trigonal Ga2S2Se in P-3m1 by PBE+D3(BJ) (remark: doubtful) => mean nearest-neighbor separation 2.334 Å, shortest bond length from Ga to its first coordination sphere 2.315 Å
trigonal HfSSe in P3m1, +1.5% biaxial strain in the (0001) plane by LDA => harmonic average of the effective mass of holes over crystal directions 0.256 m_e
tetragonal TaAg intermetallic in P4/nmm by rev-vdW-DF2 => density of states N(E) averaged over approximately EF ± 0.2 eV 0.809 states/eV per atom, Fermi-surface average of vF 4.095 10⁵ m/s
orthorhombic indium aluminum nitride In2AlN3 in Cmc21, +1.5% biaxial strain in the (100) plane by GGA-PBEsol => electron band mass 0.09 m_e
cubic RhAl3 intermetallic in Pm-3m, +2% uniaxial strain along [111], other dimensions held by PET-OMat-S (machine-learned potential) (remark: without LO-TO splitting) => highest optical phonon frequency at Γ 352 cm⁻¹
orthorhombic Ag4GeSiSb4 in Amm2 by PET-OMAD-S (machine-learned potential) => volume per atom 23.1 Å³ per atom
WZ InP, +0.8% uniaxial strain along [1-100] by GGA-PBEsol => lattice parameter along the a axis 4.172 Å, unit-cell edge length c 6.800 Å, calculated density 4.751 g/cm^3, mean nearest-neighbor separation 2.546 Å, shortest bond length from P to its first coordination sphere 2.546 Å, distance from P to its farthest first-shell neighbor 2.552 Å; vs lab value: InP (P63mc): a = 4.142, c = 6.801 Å (nanostructure, X-ray diffraction); unstrained InP (zincblende, F-43m): density = 4.783 g/cm³
hexagonal tungsten molybdenum sulfide WMo3S8 in P-6m2, +1.5% uniaxial strain along [11-20] by optB88-vdW => harmonic average of the effective mass of holes over crystal directions 0.699 m_e
trigonal tantalum zirconium molybdenum carbide Ta2ZrMoC2 in P3m1 by SCAN => calculated bandgap 0.00 eV
beta-InSe, -1.5% biaxial strain in the (0001) plane by PET-OMAD-S+D3(BJ) (machine-learned potential) => E_strained − E_unstrained 3.110 meV/atom, mean biaxial stress (tension positive) -1.235 GPa
Janus SnSSe, +1.2% uniaxial strain along [11-20] by PBE+D3(BJ) => harmonic average of the effective mass of holes over crystal directions 0.715 m_e, E_strained − E_unstrained 1.125 meV/atom, uniaxial normal stress (compression negative) 1.188 GPa
Hf4CN2 in Cmme by revTPSS => density of states N(E) averaged over approximately EF ± 0.4 eV 0.468 states/eV per atom
hexagonal niobium phosphide NbP in P63/mmc, started as NiAs type by PET-MAD-S 1.6 (machine-learned potential) => B0 171 GPa; vs lab value: NbP (I41md): bulk modulus = 207 GPa (synchrotron XRD in a diamond anvil cell)
Ga2AlInAs3Sb in Pmm2 by GFN1-xTB (tight binding) => volume per atom 24.6 Å³ per atom
cubic In4Sb3P in P-43m, +1.5% uniaxial strain along [110] by r²SCAN (remark: without LO-TO splitting) => highest optical phonon frequency at Γ 275 cm⁻¹
L12 Au3Ni by GGA-PBEsol (remark: doubtful) => density of states N(E) averaged over approximately EF ± 0.2 eV 0.614 states/eV per atom
trigonal Si5C4Ge in P3m1 by PET-OMAD-S (machine-learned potential) => elastic stiffness constant C11 325.5 GPa, elastic stiffness constant C12 99.97 GPa, elastic stiffness constant C13 17.06 GPa, elastic stiffness constant C33 149.5 GPa, elastic stiffness constant C44 -495.1 GPa
CdZn2S3 in P63mc by GGA-PBEsol => elastic stiffness constant C33 136.0 GPa, elastic stiffness constant C44 21.85 GPa
LiAuB2C2 in Imm2 by SCAN => density of states N(E) averaged over approximately EF ± 0.4 eV 0.117 states/eV per atom
LiPd7 in Fm-3m by LDA => volume per atom 13.8 Å³ per atom
hcp Pd, +6.75% shear strain between [1-100] and [0001] by r²SCAN (remark: without LO-TO splitting) => highest optical phonon frequency at Γ 217 cm⁻¹
hexagonal Mg7Ti intermetallic in P-6m2, +1.5% biaxial strain in the (0001) plane by AM05 => net magnetic moment μ 0.17 μB per atom
TiSiO4 in F222 by rigid-ion Morse (force field) (remark: without LO-TO splitting) => highest optical phonon frequency at Γ 1058 cm⁻¹
HgCuH2O2 in P-4m2 by GGA-PBE => density of states N(E) averaged over approximately EF ± 0.2 eV 0.179 states/eV per atom
monoclinic Fe3Co3Pd2Ni4 intermetallic in Cm by SevenNet-l3i5 (machine-learned potential) (remark: without LO-TO splitting) => highest optical phonon frequency at Γ 327 cm⁻¹
tetragonal palladium nickel manganese nitride Pd3Ni3Mn2N2 in P4mm, -1.6% uniaxial strain along [001] by GGA-PBE => net magnetic moment μ 1.01 μB per atom
rhombohedral lead tin titanium oxide Pb2SnTiO6 in R3m by GGA-PBEsol (remark: without LO-TO splitting) => highest optical phonon frequency at Γ 775 cm⁻¹
PtFe3SiS2 in R-3m by PET-OMat-S (machine-learned potential) (remark: doubtful: it relaxed to a cell whose proportions differ from the given one's by over 8%) => volume per atom 13.4 Å³ per atom
rhombohedral Li2GeMoO6 in R-3 by r²SCAN (remark: doubtful) => electron band mass 1.63 m_e
hexagonal tungsten molybdenum oxide WMoO4 in P-6m2, +1% uniaxial strain along [1-100] by GW (G₀W₀@PBEsol) => calculated bandgap 1.18 eV
trigonal SnSeTe in P3m1, -0.75% uniaxial strain along [1-100] by LDA => density of states N(E) averaged over approximately EF ± 0.2 eV 0.480 states/eV per atom, Fermi-surface average of vF 7.052 10⁵ m/s, E_strained − E_unstrained 0.243 meV/atom, uniaxial normal stress (compression negative) -0.388 GPa
Rh2O3(II)-type In2O3, +1.5% biaxial strain in the (001) plane, other dimensions held by PBE0@PBE => calculated Eg (direct) 2.925 eV; vs lab value: unstrained In2O3 (Ia-3): optical gap = 3.7 eV (roughly, the onset of strong absorption, above a weak onset, at an unstated temperature)